Calculated properties

| crystal | space group | case | experiment | functional | remark | result |
|---|---|---|---|---|---|---|
| Ge2 Te5 Y2 | P-3m1, #164 | - | - | rVV10 | - | mean atomic volume 32.2 Å³ per atom |
| ordered In0.6Ga0.4Sb | Cm, #8 | - | - | PBEsol | - | mean atomic volume 32.1 Å³ per atom |
| ordered Ge0.5Si0.5O2 | Cmmm, #65 | (001) in-plane biaxial strain of +1.5% | - | revPBE+D3(BJ) | without LO-TO splitting | highest-frequency Γ mode without LO–TO splitting 852 cm⁻¹ |
| O9 Pb3 Ti2 Zr1 | Cmmm, #65 | - | - | r2SCAN | doubtful | electron effective mass 0.75 m₀ |
| Ni1 Pt1 | R-3m, #166 | - | - | EAM (force field) | - | mean atomic volume 13.0 Å³ per atom |
| Mo3 Nb1 W2 | C2/m, #12 | (001) in-plane biaxial strain of -1.6% | - | LDA | - | mean atomic volume 15.2 Å³ per atom |
| Cu2 Nb1 Ni1 | F-43m, #216 | - | - | PET-OMat-S (machine-learned potential) | - | lowest Γ-point phonon frequency excluding acoustic modes (imaginary reported as negative) 151.1 cm⁻¹ |
| hafnium orthosilicate | Imm2, #44 | - | - | TPSS | - | computed minimum direct energy gap 5.130 eV |
| cubic BZO | Pm-3m, #221 | - | smallest direct gap 4.86 eV (cubic perovskite, UV-visible transmittance) | PBEsol | - | computed minimum direct energy gap 3.328 eV |
| Bi1 Nb1 O6 Pb2 | P4/mmm, #123 | - | - | PBEsol | - | electronic density of states near the Fermi level (within about 0.2 eV) 0.190 states/eV per atom |
| Co3NiSi8 | Pmmm | +3% uniaxial strain along [100] | - | PET-OMat-S (machine-learned potential) | - | mean atomic volume 13.0 Å³ per atom |
| B4 Lu4 Ni13 | Cmmm, #65 | - | - | PBE | - | mean atomic volume 13.0 Å³ per atom |